{"formula": "BeS", "sg": "P63/mmc", "xc": "PBE", "remark": "without LO-TO splitting", "highest Γ-point phonon frequency [cm^-1]": 584}
{"formula": "Ga2AlNAs2", "sg": "I-4m2", "xc": "PET-OMAD-S (machine-learned potential)", "remark": "without LO-TO splitting", "highest Γ-point phonon frequency [cm^-1]": 451}
{"formula": "CoB (cobalt boride)", "sg": "Cmcm", "case": "+1.2% [100] uniaxial strain", "xc": "PBE", "remark": "without LO-TO splitting", "highest Γ-point phonon frequency [cm^-1]": 693}
{"formula": "Li2NiP2O7", "sg": "Imma", "xc": "PET-OMat-S (machine-learned potential)", "remark": "without LO-TO splitting", "highest Γ-point phonon frequency [cm^-1]": 1146}
{"formula": "WSe2 (tungsten selenide)", "case": "ultrathin sheet", "xc": "SevenNet-l3i5 (machine-learned potential)", "remark": "without LO-TO splitting", "highest Γ-point phonon frequency [cm^-1]": 293}
{"formula": "TiAg3 intermetallic", "sg": "Pm-3m", "xc": "PBE", "remark": "without LO-TO splitting", "highest Γ-point phonon frequency [cm^-1]": 174}
{"formula": "CaLa2Ti intermetallic", "sg": "P-3m1", "xc": "PET-OMAD-S (machine-learned potential)", "remark": "without LO-TO splitting", "highest Γ-point phonon frequency [cm^-1]": 183}
{"formula": "B1 SiC", "xc": "PBE", "remark": "without LO-TO splitting", "highest Γ-point phonon frequency [cm^-1]": 388, "measured": "SiC (3C (zinc blende), F-43m): highest zone-centre phonon 797.5 cm⁻¹ (292 K, FTIR reflectance)"}
{"formula": "hcp Al", "xc": "PET-OMat-S (machine-learned potential)", "remark": "without LO-TO splitting", "highest Γ-point phonon frequency [cm^-1]": 286}
{"formula": "Nb2AsP", "sg": "Cm", "xc": "PET-OMAD-S (machine-learned potential)", "remark": "without LO-TO splitting", "highest Γ-point phonon frequency [cm^-1]": 390}
{"formula": "Ba3ZnP2S", "sg": "P4/mmm", "xc": "PBE+D3(BJ)", "remark": "without LO-TO splitting", "highest Γ-point phonon frequency [cm^-1]": 406}
{"formula": "AgHF2", "sg": "R-3m", "xc": "PBEsol", "remark": "doubtful; without LO-TO splitting", "highest Γ-point phonon frequency [cm^-1]": 1578}